First-principles data

[SCAN] gallium lutetium oxide (GaLuO3) (R3m): calculated E_g (direct) = 1.899 eV
[GW (G₀W₀@r2SCAN)] BTe3O3F15 (P63/m), -3% biaxial strain in the (0001) plane: calculated E_g (direct) = 9.095 eV
[HSE06+D3(BJ)] HfSSe (C2/m): calculated E_g (direct) = 1.500 eV
[SCAN+rVV10] 3C-AlN, at 9 GPa: calculated E_g (direct) = 5.282 eV; vs measured: AlN (F-43m): smallest direct gap = 5.93 eV (film, spectroscopic ellipsometry)
[r2SCAN meta-GGA] Cu2CdGeTe4 (I-42m), +2.4% biaxial strain in the (001) plane, other dimensions held (remark: doubtful: the gap is so narrow that the bands may be crossed or inverted): calculated E_g (direct) = 0.019 eV
[r2SCAN meta-GGA] Sn2Zn5S7 (R3m) (remark: doubtful: the gap is so narrow that the bands may be crossed or inverted): calculated E_g (direct) = 0.595 eV
[RS-DDH] Nb3TeBr7 (P3m1): calculated E_g (direct) = 1.551 eV
[r2SCAN meta-GGA] ordered Sr0.5Ca0.5TiO3 (Pmn21): calculated E_g (direct) = 2.660 eV